| Formula | Symmetry | System | Functional | Remark | Result | observed |
|---|---|---|---|---|---|---|
| GeSi2C3 | P63mc | -0.8% biaxial strain in the (11-20) plane | GLLB-SC | - | directionally averaged hole effective mass (harmonic mean) 0.656 m_0 | - |
| Ta1 W5 | P2/m, No. 10 | - | r2SCAN+rVV10 | - | DOS within ~0.2 eV of E_F 0.335 states/eV per atom | - |
| Ga3AlN3Sb | P3m1 | - | GGA-PBEsol | - | cell volume per atom 15 A^3/atom | - |
| wurtzite cadmium selenide | - | +1.6% biaxial strain in (11-20), no Poisson relaxation | GGA-PBEsol | - | energy relative to the unstrained structure 4.313 meV atom⁻¹; avg. in-plane stress (+ = tension) 1.735 GPa | - |
| C1 K4 Se1 Zn1 | R3m, No. 160 | ε_biax = -3% in the (0001) plane | GGA-PBE | doubtful | DOS within ~0.2 eV of E_F 0.073 states/eV per atom | - |
| As1 Ga1 In2 Sb2 | Imm2, No. 44 | ε_biax = +1.2% in the (010) plane | GGA-PBEsol | without LO-TO splitting | maximum zone-center phonon frequency (no LO-TO splitting) 215 1/cm | - |
| Au1 Cu5 Sn6 | P-3m1, No. 164 | uniaxially strained by +1.5% along [0001], zero transverse strain | optB86b-vdW | - | DOS within ~0.4 eV of E_F 0.335 states/eV per atom | - |
| ZnIn2Se4 | I-4 | +2% biaxial strain in the (001) plane | GGA-PBEsol | - | cell volume per atom 28 A^3/atom | unstrained ZnIn2Se4 (I-4): volume 26.60 Å³/atom (diffraction) |
| Mg2 O4 S1 | P2/c, No. 13 | - | GGA-PBE | - | cell volume per atom 16 A^3/atom | - |
| ZrSnSe4 | P-3m1 | - | rVV10 | - | lowest q = 0 optical phonon frequency ν_opt (minus sign if imaginary) 22.42 1/cm | - |
| Al2 In1 Sb3 | P3m1, No. 156 | +1.5% [1-100] uniaxial strain | GGA-PBEsol | - | cell volume per atom 32 A^3/atom | - |
| PbSi2Ge3 | I-4m2 | - | LDA | - | enthalpy of formation 0.2 eV per atom | - |
| PbFe2ZrO6 | R3 | - | HSE03 | - | theoretical bandgap energy 2.5 eV | - |
| Bi1 Na1 O2 | P4mm, No. 99 | at p = 5 GPa | PW91 | - | theoretical bandgap energy 0.8 eV | - |
| GeSi3O8 | C2/m | -1.5% biaxial strain in the (100) plane | GGA-PBE | - | cell volume per atom 8 A^3/atom | - |
| Pd2GeSi | P21 | - | PET-OMat-S (machine-learned potential) | - | enthalpy of formation -0.4 eV per atom | - |